According to DFT-HSE06, Zr2InZn intermetallic [P4/mmm, no. 123] has a N(E) within ~0.2 eV of E_F of 0.674 states/eV per atom, a Fermi-surface average of v_F of 3.216 10⁵ m/s, a shear modulus (VRH average) of 37.96 GPa, a Hill Young's modulus E_H of 101.3 GPa, an elastic stiffness coefficient c11 of 123.6 GPa and an elastic stiffness coefficient c12 of 96.58 GPa.
At the DFT-r2SCAN level, ReAlPb intermetallic [I4mm, no. 107] shows a calculated band gap of 0.18 eV.
At the HSE06+D3 level, SbF3 [Ama2, no. 40] (remark: doubtful: two programs disagree under rVV10) shows a c-axis length of 5.012 Å. In the lab, it shows a = 7.26, b = 7.46, c = 4.95 Å (single crystal, single-crystal diffraction, on the paper's own axes).
At the DFT (LDA) level, ZrTi2AgN (zirconium titanium silver nitride) [P4/mmm, no. 123] (uniaxially strained by +2% along [110]) shows a calculated band gap of 0.00 eV.
According to vdW-DF, ZrAg5O3 (zirconium silver oxide) [P31m, no. 157] has a N(E) within ~0.2 eV of E_F of 0.160 states/eV per atom.
According to DFT-PBEsol, AlHI [Immm, no. 71] has a calculated smallest direct gap of 0.871 eV.
At the rev-vdW-DF2 level, MgSiO3 ilmenite (remark: without LO-TO splitting) shows a highest optical phonon frequency at Γ of 772 cm⁻¹. Measurements on it find a highest zone-centre phonon of 802 cm⁻¹ (powder, 293 K, Raman spectroscopy).
According to DFT-r2SCAN, Ge2O3 [R-3] has a CBM effective mass of 1.19 m0.
At the DFT-PBEsol level, Zr2Ga intermetallic [I4/mcm, no. 140] shows a formation energy per atom of -0.51 eV atom⁻¹. When it is measured, the formation enthalpy is -160 kJ/mol (give or take 0.022, by direct synthesis calorimetry).
According to PET-OMat-S (machine-learned potential), CaIrRuGe2 (calcium iridium ruthenium germanide) [I-4m2, no. 119] (at the lattice parameters of CaCoRuGe2) has a lowest q = 0 optical phonon frequency ν_opt (minus sign if imaginary) of 119.8 cm⁻¹.
At the DFT-r2SCAN level, CaMgInZn2 intermetallic [F222, no. 22] shows an atomic volume of 22.0 Å^3/atom.
At the DFT-PBEsol level, wolframite-type TaScO4 [P2/c, no. 13] ([010] axis strained by -3%, remaining dimensions unchanged) (remark: without LO-TO splitting) shows a highest optical phonon frequency at Γ of 838 cm⁻¹.
According to MACE-MPA-0 (machine-learned potential), SrAg2Se2 [P-3m1] has a bulk modulus K of 47 GPa.
According to DFT (LDA), PtCuGa2 intermetallic [I-4m2, no. 119] has a formation energy per atom of -0.35 eV atom⁻¹.
At the DFT-r2SCAN level, ordered Mg0.25Cd0.25Zn0.5Te0.75Se0.25 [Cm, no. 8] shows an average distance from Te to its 4 nearest neighbors of 2.728 Å and an average distance from Se to its 4 nearest neighbors of 2.563 Å.
At the DFT-r2SCAN level, NaCaTeI [R3m] shows a formation energy per atom of -1.69 eV atom⁻¹.
At the DFT-PBEsol level, EuMnCoP2 (europium manganese cobalt phosphide) [I-4m2, no. 119] shows a formation energy per atom of -1.03 eV atom⁻¹.
According to SG4, Al2B3N5 [I-4m2, no. 119] (P = 2 GPa) has a ⟨ε_∞⟩ of 4.828, a static refractive index n(0) averaged over directions of 2.197 and a Δn (n_e − n_o) of -0.022.
According to DFT (LDA), ZrHfN2 [Pmmn] has a N(E) within ~0.2 eV of E_F of 0.300 states/eV per atom.
According to DFT-r2SCAN, TiVGe (titanium vanadium germanide) [Pmm2, no. 25] has a N(E) within ~0.2 eV of E_F of 0.668 states/eV per atom and a directionally averaged resistivity–mean free path product of 14.41 10⁻¹⁶ Ω m².
According to DFT-HSE06, BiScKCsTe4 [P2/m, no. 10] (remark: doubtful) has a CBM effective mass of 0.28 m0.
At the r²SCAN+D3(BJ) level, HBr phase III (P = 1 GPa) shows a lowest q = 0 optical phonon frequency ν_opt (minus sign if imaginary) of 56.17 cm⁻¹.
At the LAK level, 6H-ZnS [P63mc] shows a calculated smallest direct gap of 3.236 eV. Experiment gives ZnS (P63mc) a band gap of 3.84 eV (6H).
According to MS2, HfTaS3Se [P3m1, no. 156] (remark: doubtful: it includes the strain energy of another functional's geometry) has a formation energy per atom of -1.26 eV atom⁻¹.
According to DFT (LDA), Cs2SN2 [R-3m, no. 166] (remark: without LO-TO splitting) has a highest optical phonon frequency at Γ of 2259 cm⁻¹.
At the PET-MAD-S 1.6 (machine-learned potential) level, BaSc2ZnSe5 (barium scandium zinc selenide) [I4/mcm, no. 140] shows a shear modulus (VRH average) of 31.50 GPa, a Hill Young's modulus E_H of 81.16 GPa, an elastic stiffness coefficient c11 of 92.52 GPa, an elastic stiffness coefficient c12 of 52.33 GPa, an elastic stiffness coefficient c13 of 38.19 GPa and an elastic stiffness coefficient c33 of 136.2 GPa.
At the DFT-r2SCAN level, ordered Mg0.4Cd0.6Se [I-4m2, no. 119] shows a bulk modulus K of 51 GPa.
At the vdW-DF-C09 level, BaSi2 (barium silicide) [C2/m, no. 12] shows a N(E) within ~0.2 eV of E_F of 0.354 states/eV per atom and a total-energy difference E − E_P-3m1 of 58.41 meV per atom.
According to DFT-HSE06, BaRh2O6 (barium rhodium oxide) [P-31m, no. 162] (at the lattice parameters of CaRh2O6) (remark: without LO-TO splitting) has a highest optical phonon frequency at Γ of 750 cm⁻¹.
According to DFT-PBEsol, Ag2CdS4 (silver cadmium sulfide) [I4_1/a, no. 88] (remark: doubtful: the gap is so narrow that the bands may be crossed or inverted) has a calculated band gap of 0.05 eV.
According to PET-OMat-S (machine-learned potential), V4WRu intermetallic [P4/mmm, no. 123] has an atomic volume of 13.8 Å^3/atom.
At the vdW-DF-cx level, ordered Cd0.25Hg0.5Zn0.25Te [I-4, no. 82] shows an atomic volume of 33.1 Å^3/atom.